{"compound": "orthorhombic Al1 As1 In2 Sb2", "space_group": "Imm2", "system": "+2.4% (100) biaxial strain", "method": "DFT (r2SCAN)", "calculated band gap [eV]": 0.00}
{"compound": "Ta2O5", "space_group": "Cmmm", "system": "-2% biaxial strain in the (100) plane", "method": "HSE06@PBE", "calculated band gap [eV]": 3.96, "experimental value": "unstrained Ta2O5 (phase not stated): band gap 4.0 eV"}
{"compound": "orthorhombic Co1 Mn1 Ni1 Pt1", "space_group": "Pmm2", "system": "-0.5% (100) biaxial strain", "method": "DFT-PBEsol", "calculated band gap [eV]": 0.00}
{"compound": "Ga3PAsSb", "space_group": "Imm2", "method": "PBEsol0", "calculated band gap [eV]": 1.74}
{"compound": "M'-YTaO4", "space_group": "P2/c", "method": "PBE0@PBE", "calculated band gap [eV]": 6.68, "experimental value": "optical gap 5.1 eV (at an unstated temperature, from absorption and luminescence, on a powder)"}
{"compound": "hexagonal Al1 B1 N2", "space_group": "P-6m2", "method": "hybrid DFT (HSE06)", "calculated band gap [eV]": 3.46}
{"compound": "orthorhombic Ag1 Al1 Cu1 Pt1", "space_group": "Pmmm", "system": "uniaxially strained by +1.2% along [001]", "method": "DFT-PBE", "calculated band gap [eV]": 0.00}
{"compound": "rhombohedral Lu4 O12 Ti3", "space_group": "R-3", "system": "same cell size and shape as La4Ti3O12", "method": "PW91", "calculated band gap [eV]": 2.24}